* FeTi(BO3)2 in P-31c: r2SCAN+U total magnetic moment per atom 0.0 μB/atom
* Ti2MoCr in C2/m: r2SCAN meta-GGA cell volume per atom 15 A^3/atom
* Ba2 Ga1 Te5 Y1 in Cmc21: r2SCAN meta-GGA cell volume per atom 36 A^3/atom [measured: volume = 34.73 Å³/atom (153 K, diffraction)]
* F1 S4 Ti3 in P1: r2SCAN+rVV10 mass density 3.58 g cm⁻³, decomposition energy (negative if stable) 25 meV/atom, cohesive energy (E_coh) 5.47 eV atom⁻¹, N(E_F) 0.47 per eV per atom
* Mo1 Nb1 Sn2 in Pmm2: r2SCAN meta-GGA formation energy from the elements 0.0 eV atom⁻¹
* Ba2Y2S5 in P-1: r2SCAN meta-GGA total magnetic moment per atom 0.0 μB/atom
* B9 Bi2 S9 in P-3m1: r2SCAN+rVV10 cell volume per atom 17 A^3/atom
* CaCrC in P63/mmc, double counting: fixed, bands: pbesol, kelvin: 600: PBEsol+DMFT at 600 K with a fixed double counting magnetic-ion character at the poorer band edge in DMFT, set to 0 if gapless or if a wide band determines the gap 0.00 %
* bismuth oxyselenide (Bi2O2Se) in I4/mmm: AFQMC on cohesion (against r2SCAN) AFQMC correction to the cohesive energy 0.13 eV atom⁻¹
* Ga1 Nb1 Te3 in C2: r2SCAN+rVV10 (remark: the magnetic order is undecided) largest atomic magnetic moment 0.56 μ_B, spontaneous magnetization 0.00 T, abs(P(E_F)) 0.00 %, energy gain of the FM state over the most stable alternative spin configuration -4 meV per magnetic atom
* Ni1 Ti3 Y2 in R-3m: r2SCAN meta-GGA formation energy from the elements 0.1 eV atom⁻¹
* Ga2 O6 Ti7 in C2/m: r2SCAN meta-GGA total magnetic moment per atom 0.0 μB/atom
* La4Tc3O10(OH)4 in C2: r2SCAN+rVV10 energy gain ΔE of the lowest spin order identified, collinear or noncollinear, vs. the candidate's own order 0.0 meV per magnetic atom, noncollinear stabilization energy with the crystal structure held fixed 0.0 meV per magnetic atom, E(lowest collinear) − E(noncollinear) 0.0 meV per magnetic atom, noncoplanar stabilization energy relative to the most stable coplanar or collinear spin configuration 0.0 meV per magnetic atom, stabilisation of the most favourable collinear or non-collinear magnetic structure with respect to FM 39 meV per magnetic atom, magnetisation μ₀M with spins free to rotate 0.00 T
* antiperovskite Er3InC in Pm-3m: r2SCAN meta-GGA mass density 9.20 g cm⁻³, decomposition energy (negative if stable) -163 meV/atom, N(E_F) 0.07 per eV per atom
* Cr1 Ge1 Tm1 in P-62m: r2SCAN meta-GGA (remark: 4f moments left out) total magnetic moment per atom 0.0 μB/atom
* Cd3 Ni2 O7 Sn1 in R-3m, start: HSE06: spin-polarised G₀W₀@HSE06 energy of the lowest unoccupied d state relative to the CBM (G0W0 on HSE06) 2.46 eV
* Cu1 P2 Pd1 V1 in Pmm2: r2SCAN+rVV10 mass density 6.81 g cm⁻³, decomposition energy (negative if stable) 174 meV/atom, cohesive energy (E_coh) 4.52 eV atom⁻¹, N(E_F) 0.48 per eV per atom
* C2 Ca1 O6 Pb1 in P-1: r2SCAN meta-GGA cell volume per atom 13 A^3/atom
* FePtGa in P63/mmc: r2SCAN meta-GGA (remark: not an altermagnet) transport spin polarization for the optimal current direction 0.00 %, maximum altermagnetic splitting ΔE_max 0.00 eV, mean altermagnetic band splitting 0.000 eV
* Ga1 Ti2 V1 in F-43m: r2SCAN meta-GGA calculated band-gap energy 0.0 eV
* Be3 S2 Se4 Zn3 in Cm: r2SCAN meta-GGA cell volume per atom 19 A^3/atom
* Cr3Ta7O19 in Pm: r2SCAN meta-GGA mass density 8.28 g cm⁻³, decomposition energy (negative if stable) 114 meV/atom, cohesive energy (E_coh) 6.85 eV atom⁻¹
* Mn9Fe in P4/mmm: r2SCAN meta-GGA mass density 6.42 g cm⁻³, decomposition energy (negative if stable) 23 meV/atom, cohesive energy (E_coh) 3.35 eV atom⁻¹, N(E_F) 0.80 per eV per atom
* Cr1 Ta1 Ti1 in P3m1: r2SCAN meta-GGA cell volume per atom 16 A^3/atom
* D019 ZrNi3 in P63/mmc: BEEF-vdW total magnetic moment per atom 0.0 μB/atom
* Ba3 O12 Os4 in Im-3m: r2SCAN meta-GGA mass density 9.08 g cm⁻³, cohesive energy (E_coh) 5.55 eV atom⁻¹, N(E_F) 0.27 per eV per atom
* O2 Sc1 Sr1 in P4/mmm: r2SCAN+rVV10 total magnetic moment per atom 0.0 μB/atom
* YAlCO in P63mc: diffusion Monte Carlo on cohesion (with LDA's fixed nodes) diffusion Monte Carlo cohesive energy 6.44 eV atom⁻¹
* Mn23B6 in Fm-3m: PBEsol+DMFT at 600 K with a fixed double counting magnetic-ion character at the poorer band edge in DMFT, set to 0 if gapless or if a wide band determines the gap 0.00 %, site-averaged persistent magnetic moment μ_Mn in DMFT 1.71 μ_B
* Sr3ScInSb4 in Cc: r2SCAN meta-GGA total magnetic moment per atom 0.0 μB/atom
* Bi1 C2 Cu1 O6 in P-1: r2SCAN+rVV10 cell volume per atom 13 A^3/atom
* Co2 Ga2 Pd1 in Immm: r2SCAN meta-GGA mass density 9.15 g cm⁻³, decomposition energy (negative if stable) 183 meV/atom, cohesive energy (E_coh) 4.00 eV atom⁻¹, N(E_F) 0.39 per eV per atom